DFT results

SrSiO3 (Pm-3m) / r2SCAN / volume 10 Å³/atom; vs experimental value: SrSiO3 (C2/c): volume = 14.92 Å³/atom (293 K, diffraction)
RbNaO (F-43m) / PBEsol / median energy of the optical transitions 5.742 eV
TiNbMoPt (F-43m) / PBEsol / formation energy -0.4 eV/atom
NbW5V2 (I4/mmm) / LDA / volume 15 Å³/atom
NaCP (Cc) / LDA (remark: doubtful) / hole mass (harmonic mean over directions) 1.478 m_e
Cr2Fe3CoGa2C2 (Fmmm) / PBEsol / density of states within about 0.4 eV of the Fermi level 0.880 states/eV per atom / spin polarisation near the Fermi level -10.21 % / shear modulus (Hill average) 124.3 GPa / Young's modulus (Hill average) 314.9 GPa / highest zone-centre vibration of the computed cell 799.2 cm⁻¹ / largest spin moment on one atom 1.078 μB
Si3GeC6 (Cm), under biaxial strain of +1.5% in the (100) plane / RS-DDH / calculated band gap 1.3 eV
TiPdS2 (P-6m2) / PBEsol / density of states within about 0.2 eV of the Fermi level 0.740 states/eV per atom / mean Fermi velocity 2.912 10⁵ m/s / shear modulus (Hill average) 35.95 GPa / Young's modulus (Hill average) 96.58 GPa / elastic constant C11 124.7 GPa / elastic constant C12 51.40 GPa
CsKRb2Na4Te4 (I4mm) / r2SCAN / lowest optical phonon at the zone centre (negative if imaginary) 44.86 cm⁻¹ / mean electronic relative permittivity 3.878 / long-wavelength refractive index (mean over directions) 1.969 / birefringence (extraordinary less ordinary index) -0.017
LiZnSO4F (C2/c) / SevenNet-l3i5 (machine-learned potential) / volume 12 Å³/atom
AuCoS2 (R-3m) / r2SCAN / volume 17 Å³/atom
Ag2Cu2Al5In3 (Fmm2) / r2SCAN+SOC / density of states within about 0.4 eV of the Fermi level 0.287 states/eV per atom / energy of mixing from AgCuIn4 and AgCuAl4 in the P4/mmm structure 56.93 meV/atom
Fe3Al2Ge (P-3m1) / PBEsol / lowest optical phonon at the zone centre (negative if imaginary) 182.7 cm⁻¹
Zn2SSe (R3m), +2% biaxial strain in (0001), no Poisson relaxation / r2SCAN-L / energy relative to the unstrained cell 7.962 meV/atom / mean in-plane stress, positive in tension 3.108 GPa
CeScSi (I4/mmm), -3% biaxial strain in (001), no Poisson relaxation / HSE06 / density of states within about 0.2 eV of the Fermi level 0.325 states/eV per atom / spin polarisation near the Fermi level 40.97 % / largest spin moment on one atom 1.225 μB; vs experimental value: unstrained CeScSi (P-1): ordered moment = 1.51 μB (for Ce, 1.5 K, neutron powder diffraction)
AgAlSiSe4 (I-4), -2% uniaxial strain along [001] / r2SCAN / static dielectric constant 9
Hf2PdN (P6_3/mmc) / mBEEF / density of states within about 0.2 eV of the Fermi level 0.615 states/eV per atom
Mg3ZnO4 (P4/nmm) / MS2 / calculated band gap 2.7 eV
Sn2GeS5Se (P3m1), on the lattice of Sn2PtS5Se / rVV10 / lowest optical phonon at the zone centre (negative if imaginary) 27.07 cm⁻¹
alpha-copper indium diselenide, +0.8% strain applied along the [110] axis / r2SCAN / volume 25 Å³/atom; vs experimental value: unstrained CuInSe2 (I-42d): volume = 24.30 Å³/atom (293 K, diffraction)
W4Ag (I4/mmm) / MACE-MPA-0 (machine-learned potential) / volume 16 Å³/atom
CrRu3 (Pm-3m) / HSE06 / density of states within about 0.4 eV of the Fermi level 0.812 states/eV per atom / highest zone-centre vibration of the computed cell 253.3 cm⁻¹
BaMgIn2 (Fm-3m) / LDA / lowest optical phonon at the zone centre (negative if imaginary) 71.41 cm⁻¹
V2NiSi2 (Immm) / PBEsol / lowest optical phonon at the zone centre (negative if imaginary) 107.9 cm⁻¹
PdSnBi2 (Cmmm) / r2SCAN-L / density of states within about 0.2 eV of the Fermi level 0.605 states/eV per atom
MgScZr2C (P4/mmm) / r2SCAN / resistivity from phonons at 300 K (in the basal plane) 38.71 μΩ cm / resistivity from phonons at 300 K (along c) 35.90 μΩ cm / electron-phonon coupling constant λ 0.292 / electrons' mean free path at 300 K 6.057 nm
MgRh2CuB (P4/mmm) / SevenNet-l3i5 (machine-learned potential) / lowest optical phonon at the zone centre (negative if imaginary) 29.67 cm⁻¹
B19 MoIr, -1% strain applied along the [001] axis / PBEsol / calculated band gap 0.0 eV; vs experimental value: unstrained MoIr (Pmma): band gap = 0 eV (a metal, no gap)
YSc2AlO6 (R3) / r2SCANh (remark: doubtful: it includes the strain energy of another functional's geometry) / energy of mixing from YSc3O6 and YAl3O6 in the R-3 structure 15.75 meV/atom
HfNbC (R3m) / HSE06 (remark: without LO-TO splitting) / highest zone-center phonon frequency 647 cm-1
Ba3Sc2ZrO9 (P-3m1), under biaxial strain of +3% in the (11-20) plane / MACE-MPA-0 (machine-learned potential) / energy relative to the unstrained cell 15.18 meV/atom / mean in-plane stress, positive in tension 5.101 GPa
Ga2Se3 (gallium(III) selenide) (C2/m) / HSE06+D3(BJ) / calculated band gap 2.0 eV; vs experimental value: Ga2Se3 (β, Cc): band gap = 1.98 eV (300 K, electrical)